Simulation summary

Compound	Space group	Case	Theory	Remark	Result	observed
Mg2PBr	R3m	-	PBE+D3(BJ)	-	crystallographic density Dx 2.502 g/cm³; mean nearest-neighbour (NN) spacing 2.482 angstrom; lattice constant a 4.237 angstrom; lattice parameter c 20.43 angstrom; Br-site bond length averaged over the 3 nearest neighbours 2.733 angstrom	-
PbGe3	P-6m2	-	PBEsol	-	crystallographic density Dx 6.545 g/cm³; mean nearest-neighbour (NN) spacing 2.513 angstrom; lattice constant a 4.220 angstrom; lattice parameter c 13.98 angstrom; Pb-site bond length averaged over the 4 nearest neighbours 2.736 angstrom	-
CsCl-type TiZn	-	-	PBE	-	crystallographic density Dx 6.041 g/cm³; mean nearest-neighbour (NN) spacing 2.724 angstrom; lattice constant a 3.146 angstrom; Ti-site bond length averaged over the 8 nearest neighbours 2.724 angstrom	a = 3.146 Å (B2 (CsCl type))
LiFeSbO4	Pnma	-	PBEsol	not the ground state	crystallographic density Dx 4.992 g/cm³; mean nearest-neighbour (NN) spacing 1.961 angstrom; lattice constant a 10.65 angstrom; length of lattice vector b 5.947 angstrom; lattice parameter c 5.218 angstrom; Sb-site bond length averaged over the 4 nearest neighbours 1.958 angstrom	-
Ge2ScGaTe5	P3m1	-	rev-vdW-DF2	-	crystallographic density Dx 5.948 g/cm³; mean nearest-neighbour (NN) spacing 2.849 angstrom; lattice constant a 4.120 angstrom; lattice parameter c 17.05 angstrom; Sc-site bond length averaged over the 6 nearest neighbours 2.924 angstrom	-
WB2	R-3m	-	PBEsol	-	crystallographic density Dx 12.54 g/cm³; mean nearest-neighbour (NN) spacing 1.932 angstrom; lattice constant a 3.002 angstrom; lattice parameter c 20.93 angstrom; W-site bond length averaged over the 10 nearest neighbours 2.336 angstrom	WB2 (hexagonal): density = 12.75 g/cm³
NaBaInP2	P-4m2	-	PBEsol	-	crystallographic density Dx 3.361 g/cm³; mean nearest-neighbour (NN) spacing 2.971 angstrom; lattice constant a 5.004 angstrom; lattice parameter c 6.651 angstrom; Na-site bond length averaged over the 6 nearest neighbours 3.150 angstrom	-
GeTi2O6	C222	-	PBE	-	crystallographic density Dx 2.536 g/cm³; mean nearest-neighbour (NN) spacing 1.784 angstrom; lattice constant a 5.702 angstrom; length of lattice vector b 9.760 angstrom; lattice parameter c 6.221 angstrom; Ti-site bond length averaged over the 4 nearest neighbours 1.818 angstrom	-
CuPt-ordered InGaAs2	R3m	-	PBE	-	crystallographic density Dx 5.192 g/cm³; mean nearest-neighbour (NN) spacing 2.540 angstrom; lattice constant a 4.225 angstrom; lattice parameter c 20.76 angstrom; As-site bond length averaged over the 4 nearest neighbours 2.591 angstrom	-
ScP2S4I	P4/mmm	-	r2SCAN	-	crystallographic density Dx 3.082 g/cm³; mean nearest-neighbour (NN) spacing 2.416 angstrom; lattice constant a 4.461 angstrom; lattice parameter c 9.803 angstrom; P-site bond length averaged over the 4 nearest neighbours 2.318 angstrom	-
Co2Fe3	C2/m	-	PBE	-	crystallographic density Dx 8.266 g/cm³; mean nearest-neighbour (NN) spacing 2.452 angstrom; lattice constant a 11.71 angstrom; length of lattice vector b 4.006 angstrom; lattice parameter c 2.469 angstrom; interaxial angle β in the conventional cell 98.15 degrees	-
cubic Ag2O	Pn-3m	-	r2SCAN	-	crystallographic density Dx 7.163 g/cm³; mean nearest-neighbour (NN) spacing 2.059 angstrom; lattice constant a 4.754 angstrom; Ag-site bond length averaged over the 2 nearest neighbours 2.059 angstrom	density = 7.143 g/cm³, a = 4.74 Å (C3 (cuprite type), diffraction)
ordered In0.4Ga0.4Al0.2N	R-3m	-	PBEsol	-	crystallographic density Dx 7.411 g/cm³; mean nearest-neighbour (NN) spacing 2.151 angstrom; lattice constant a 3.082 angstrom; lattice parameter c 38.08 angstrom; In-site bond length averaged over the 6 nearest neighbours 2.285 angstrom	-
α-VSO5	P4/n	AFM, alternating (100) planes	PBEsol	-	crystallographic density Dx 3.382 g/cm³; mean nearest-neighbour (NN) spacing 1.517 angstrom	VSO5 (α, P4/n): density = 3.36 g/cm³ (powder, X-ray density)
Sc4Al3N7	C2/m	-	r2SCAN	-	crystallographic density Dx 4.204 g/cm³; mean nearest-neighbour (NN) spacing 2.058 angstrom; lattice constant a 10.16 angstrom; length of lattice vector b 3.082 angstrom; lattice parameter c 9.089 angstrom; interaxial angle β in the conventional cell 94.90 degrees	-
AlB4P5	R3m	-	PBEsol	-	crystallographic density Dx 2.869 g/cm³; mean nearest-neighbour (NN) spacing 1.993 angstrom; lattice constant a 3.286 angstrom; lattice parameter c 41.78 angstrom; mean first-shell distance ⟨R⟩ for the P site 1.991 angstrom	-
beta-GaN	-	-	PBE	-	crystallographic density Dx 5.908 g/cm³; mean nearest-neighbour (NN) spacing 1.970 angstrom; lattice constant a 4.549 angstrom; Ga-site bond length averaged over the 4 nearest neighbours 1.970 angstrom	density = 6.095 g/cm³ (zincblende), a = 4.52 Å (cubic, 300 K)
GeHfO3	Amm2	-	PBE	-	crystallographic density Dx 7.030 g/cm³; mean nearest-neighbour (NN) spacing 1.964 angstrom; lattice constant a 4.034 angstrom; length of lattice vector b 5.781 angstrom; lattice parameter c 6.059 angstrom; Hf-site bond length averaged over the 6 nearest neighbours 2.097 angstrom	-
LiNi2Sn	Fm-3m	-	PBEsol	-	crystallographic density Dx 7.791 g/cm³; mean nearest-neighbour (NN) spacing 2.562 angstrom; lattice constant a 5.917 angstrom; Ni-site bond length averaged over the 8 nearest neighbours 2.562 angstrom	a = 5.963 Å (diffraction)
ZrPb3S4Se4	P3m1	-	PBE+D3(BJ)	-	crystallographic density Dx 6.597 g/cm³; mean nearest-neighbour (NN) spacing 2.747 angstrom; lattice constant a 3.900 angstrom; lattice parameter c 22.10 angstrom; Pb-site bond length averaged over the 6 nearest neighbours 2.791 angstrom	-
B2 AuLu	Pm-3m	-	PBEsol	doubtful	crystallographic density Dx 14.79 g/cm³	-
FeSi-type RuSi	P213	+1.5% uniaxial strain along [001]	PBE	-	crystallographic density Dx 8.022 g/cm³; mean nearest-neighbour (NN) spacing 2.402 angstrom; minimum first-shell distance around Ru 2.402 angstrom; first-shell Ru bond distance (max.) 2.914 angstrom; average transverse strain -0.519 %	unstrained RuSi (FeSi type, P213): density = 8.25 g/cm³
HfW5CN5	P3m1	-	PBE	-	crystallographic density Dx 15.46 g/cm³; mean nearest-neighbour (NN) spacing 2.198 angstrom; lattice constant a 2.896 angstrom; lattice parameter c 17.45 angstrom; W-site bond length averaged over the 6 nearest neighbours 2.203 angstrom	-
InFePBr	P4mm	-	rev-vdW-DF2	-	crystallographic density Dx 5.352 g/cm³; mean nearest-neighbour (NN) spacing 2.565 angstrom; lattice constant a 3.264 angstrom; lattice parameter c 8.197 angstrom; Fe-site bond length averaged over the 4 nearest neighbours 2.360 angstrom	-